Computed values

With r2SCAN+rVV10, we obtain for triclinic C8H20NiO8 (P-1) a volume per atom of 8 Å³ per atom. Experimentally, it has a volume of 8.35 Å³/atom (293 K, diffraction). With r2SCAN+rVV10, we obtain for monoclinic Ta2AgTe4 (Pm) an elastic stiffness C44 of 20.1 GPa, an elastic stiffness C55 of 14.8 GPa, an elastic stiffness C66 of 46.8 GPa, an elastic stiffness C15 of -1.1 GPa, an elastic stiffness C25 of -4.4 GPa and an elastic stiffness C35 of -7.6 GPa.